Simulation summary

crystal & space group & system & method & remark & work function [eV] & measured \\
\hline
(100) orthorhombic rhodium germanide surface & Pnma, orthorhombic & slab thickness = 8.6 Å & GGA-PBE & - & 4.61 & - \\
rhombohedral WSSe & R3m, rhombohedral & 2D sheet, 5-layer slab & PBE+D3(BJ) & doubtful & 5.57 & - \\
InLiO & P4/mmm & (110) surface, 4.1 Å film & LDA & - & 4.06 & - \\
tetragonal NbW$_4$ intermetallic & I4/mmm, tetragonal & (110) surface, slab thickness = 9.0 Å & GGA-PBEsol & - & 4.77 & - \\
(001) tetragonal zirconium tin oxide ZrSnO$_4$ surface & I4$_1$/amd, tetragonal & slab thickness = 5.2 Å & GGA-PBEsol & - & 6.29 & - \\
monoclinic zirconium tin selenide ZrSnSe$_4$ & C2/m, monoclinic & 2D sheet, 4-layer slab & PBE+D3(BJ) & - & 5.83 & - \\
Sb$_4$SeTe$_5$ & - & Sn dopant on a Sb site (next to 2 Se and 4 Te) in a sheet, on 1 of 8 sublattice sites & GGA-PBE & - & 4.92 & - \\
BiSbSeTe$_2$ & - & neutral Bi-on-Se antisite defect in a sheet, 20-atom host supercell & GGA-PBEsol & - & 5.00 & - \\
indium & - & film with its surfaces parallel to the (111) planes, roughly 8 Å in thickness, outermost In sites occupied by Au & r²SCAN & - & 4.03 & - \\
In$_3$PAsSb & - & film with its surfaces parallel to the (100) planes, ~9 Å thick ({100} of the parent tetragonal lattice), outermost As replaced by N & SCAN & - & 4.91 & - \\
GeSb$_2$Se$_4$ & - & neutral Ge-on-Sb antisite defect (site 2 of 2) in a sheet, 28-atom host supercell & LDA & doubtful & 5.44 & - \\
TiCu$_2$ intermetallic & - & film with its surfaces parallel to the (001) planes, ≈9-Å-thick layer with the outermost Cu substituted by Si, indices in the ordered crystal's lattice basis & GGA-PBEsol & - & 3.48 & - \\
LiRhAl2 & Fm-3m & (110) surface, 12.7 Å film & GGA-PBEsol & - & 4.32 & - \\
hexagonal Mg$_2$Zn intermetallic & P$\bar{6}$2m, hexagonal & (10$\bar{1}$0) surface, slab thickness = 18.5 Å & WC & - & 3.02 & - \\
trigonal Ni$_2$SbPS$_6$ & P31m, trigonal & 2D sheet, 2-layer slab & LDA & doubtful & 5.39 & - \\
2H-tantalum disulfide & - & 2D sheet, 3-layer slab & LDA & - & 6.22 & TaS2 (P63/mmc): work function = 5.6 eV \\
(11$\bar{2}$0) hexagonal hafnium monosilicide surface & P6$_3$/mmc, hexagonal & slab thickness = 5.6 Å & GGA-PBE & - & 4.16 & - \\
orthorhombic Ca$_2$In intermetallic & Pnma, orthorhombic & (010) surface, slab thickness = 8.0 Å & r²SCAN & - & 3.26 & - \\
tetragonal CoAuPb$_4$ intermetallic & I422, tetragonal & (100) surface, slab thickness = 13.8 Å & GGA-PBEsol & - & 3.72 & - \\
tungsten & - & film with its surfaces parallel to the (110) planes, roughly 11 Å in thickness, outermost W sites occupied by Mo & RPBE & - & 4.31 & - \\
(100) tetragonal AlFe$_6$AsN$_2$ surface & I$\bar{4}$2m, tetragonal & slab thickness = 7.8 Å & GGA-PBE & - & 4.18 & - \\
TiSSe & - & 2D sheet & LDA & - & 5.65 & - \\
(010) orthorhombic titanium monosilicide surface & Cmmm, orthorhombic & slab thickness = 10.3 Å & r2SCAN+rVV10 & - & 3.72 & - \\
orthorhombic vanadium(III) oxybromide & Pmmn, orthorhombic & 2D sheet, 2-layer slab & LDA & - & 5.23 & - \\